Calculated properties

## GaIn3As4 in Amm2
HSE results
calculated energy gap: 0.52 eV
lab value: GaIn3As4 (alloy, F-43m): band gap = 0.57 eV (13 K, photoluminescence)

## Sn2CaBa3Sb4 in C2
HSE results
calculated energy gap: 0.00 eV

## Al3W2Ge in Amm2
TM results
calculated energy gap: 0.00 eV

## Bi2In2Au3(001) in C2/m, 11.5 Å thin film
HSE12s results
calculated energy gap: 0.00 eV

## Cd2STe(11-20) in R3m, 4.4 Å thin film
r²SCAN results
calculated energy gap: 2.47 eV

## RhBiBr6 in C2, 2D form, 3-layer
HISS results
calculated energy gap: 3.02 eV

## Ni5Pd4CoFe in Cm
HSE results
calculated energy gap: 0.00 eV

## Cs5AgBr4 in I4/mmm
HSE results
calculated energy gap: 1.99 eV